DFT results

When Pb2AlTaO6 (lead aluminum tantalum oxide) (space group P4/mmm) ((001)-plane biaxial strain: +0.5%) is calculated with PBE, the directional harmonic mean hole mass ⟨1/m_h*⟩⁻¹ is 0.492 m0, the energy difference ΔE with respect to the unstrained lattice is 0.569 meV atom⁻¹ and the average in-plane normal stress (+ tensile, − compressive) is 1.651 GPa.
When ordered AlP0.5Sb0.5 (space group P3m1) (-1.5% [11-20] uniaxial strain) is calculated with LDA, the V/N is 23.8 Å³ per atom.
When ordered W0.5Mo0.5O3 (space group P21/m) (P21/m-ordered, unlike-pair fraction 33%) is calculated with HSE06, the computed energy band gap is 2.41 eV.
We ran PBE on PbBaPI (space group Pmm2) (remark: doubtful: the gap is so narrow that the bands may be crossed or inverted) and found that its computed energy band gap is 0.08 eV.
We ran PBE on Ir2PtCuAl4 intermetallic (space group Pm) (-2% [100] uniaxial strain) and found that its longest Cu bond length in the first coordination shell is 2.896 Å and its average lateral strain is 0.739 %.
We ran PBEsol on B5N2Sb2As (space group C2) and found that its V/N is 11.5 Å³ per atom.
We ran MACE-MPA-0 (machine-learned potential) on InAgO (indium silver oxide) (space group Cmme) and found that its maximum zone-centre vibrational frequency of the computational cell is 447.0 cm-1.
When TiTaN2 (titanium tantalum nitride) (space group P-6m2) is calculated with WC, the computed energy band gap is 0.00 eV.
When ordered TiVSi1.5Ge0.5 (space group Pm) is calculated with PET-OMat-S (machine-learned potential), the lowest zone-center optical phonon frequency (negative if imaginary) is 140.0 cm-1.
When 33R-carborundum (space group R3m) (-1.6% [0001] uniaxial strain) is calculated with HSE06, the computed lowest direct bandgap is 4.125 eV. Experiment gives unstrained SiC (3C, F-43m) a smallest direct gap of 6.0 eV (298 K).
When Ag3Zn3Pb2 intermetallic (space group Pmm2) is calculated with r²SCAN, the crystal density is 9.639 g/cm3, the average distance from each atom to its closest neighbor is 2.787 Å, the unit cell dimension a is 4.443 Å, the b-axis lattice constant is 5.719 Å, the c is 6.334 Å and the mean bond length between the Pb site and its 12 nearest neighbours is 3.261 Å.
We ran PBE on rock-salt lithium bromide (space group Fm-3m) (remark: without LO-TO splitting) and found that its ω_max(Γ) is 141 cm-1. Experiment gives LiBr (Fm-3m) a highest zone-centre phonon of 170 cm⁻¹ (film, far-infrared transmission).